DFT results

SrAlGaS4 (space group I222); PET-OMat-S (machine-learned potential); volume per atom: 24.2 Å³ per atom
FeNiTi$_4$ (space group P4/mmm); EAM (force field); volume per atom: 15.2 Å³ per atom
Al3B2As5 (space group R3m); r2SCAN+D3(BJ)-ATM; volume per atom: 19.1 Å³ per atom
LaLuO$_8$W$_2$ (space group C2); GGA-PBEsol; volume per atom: 12.5 Å³ per atom
BaBi$_2$Li$_2$SrTe$_6$ (space group Pm); MACE-MPA-0 (machine-learned potential); volume per atom: 34.6 Å³ per atom
Fe3CoPt4 (space group P4/mmm); r²SCAN; volume per atom: 13.8 Å³ per atom
AuSbTa$_6$ (space group P$\bar{4}$m2); GGA-PBEsol; volume per atom: 17.7 Å³ per atom
NbO$_{12}$TaY$_5$ (space group C2); r²SCAN; volume per atom: 13.4 Å³ per atom
As$_3$Y$_2$Zr (space group I4/mmm); PET-OMat-S (machine-learned potential); volume per atom: 23.1 Å³ per atom
Li$_2$Na$_2$S$_7$SeV$_4$ (space group Cm); HSE; volume per atom: 15.4 Å³ per atom
HfSe$_8$Ti$_2$V (space group P2/m); r2SCAN+D3(BJ); volume per atom: 22.3 Å³ per atom
GaPt$_4$SnY$_4$ (space group P4/m); GGA-PBEsol; volume per atom: 21.0 Å³ per atom
Ba4P2O (space group Cmce); PET-MAD-S 1.6 (machine-learned potential); volume per atom: 31.8 Å³ per atom
Al$_5$AsN$_2$PSb (space group Cm); GGA-PBEsol; volume per atom: 16.4 Å³ per atom
Pd$_5$Pt$_2$ (space group C2/m); GGA-PBEsol; volume per atom: 14.7 Å³ per atom
As$_4$Ga$_2$MgSi (space group I$\bar{4}$2m); MACE-MPA-0 (machine-learned potential); volume per atom: 23.9 Å³ per atom
ScAg8 (space group I4/mmm); PET-OMat-S (machine-learned potential); volume per atom: 18.2 Å³ per atom
PPtY (space group P$\bar{6}$m2); PET-MAD-S 1.6 (machine-learned potential); volume per atom: 19.0 Å³ per atom
C$_3$GaNSi$_3$ (space group Pm); GGA-PBEsol; volume per atom: 10.5 Å³ per atom
Mg$_2$Si (space group Fm$\bar{3}$m); GGA-PBEsol; volume per atom: 21.1 Å³ per atom; vs experiment: volume 21.22 Å³/atom (diffraction)
BaF$_8$Sn$_2$V (space group P$\bar{1}$); GGA-PBEsol; volume per atom: 15.9 Å³ per atom
BeHg$_4$S$_2$Se$_3$ (space group Imm2); GGA-PBEsol; volume per atom: 24.7 Å³ per atom
BGaNP (space group P3m1); PET-OMat-S (machine-learned potential); volume per atom: 12.0 Å³ per atom
As$_3$Sc$_5$Se$_3$ (space group Pmm2); PET-OMat-S (machine-learned potential); volume per atom: 30.4 Å³ per atom
V3Cr5 (space group P4/mmm); r²SCAN; volume per atom: 11.9 Å³ per atom
Pd$_3$Ta (space group P2$_1$/m); r²SCAN; volume per atom: 15.2 Å³ per atom; vs experiment: Pd3Ta (I4/mmm): volume 15.01 Å³/atom (diffraction)
CrSi$_2$Ti$_5$ (space group P$\bar{4}$m2); GGA-PBEsol; volume per atom: 14.3 Å³ per atom
Al$_4$As$_3$In$_2$P$_3$ (space group Cm); PET-OMAD-S+D3(BJ) (machine-learned potential); volume per atom: 22.6 Å³ per atom
BrO$_4$Tl (space group Pnma); GGA-PBEsol; volume per atom: 17.6 Å³ per atom
In8TeS2Se5 (space group Pm); HSE06+D3; volume per atom: 30.1 Å³ per atom
AuInO$_2$ (space group R$\bar{3}$m); SevenNet-l3i5+D3(BJ) (machine-learned potential); volume per atom: 15.1 Å³ per atom
WRuNi2 (space group P4/mmm); HSE; volume per atom: 12.3 Å³ per atom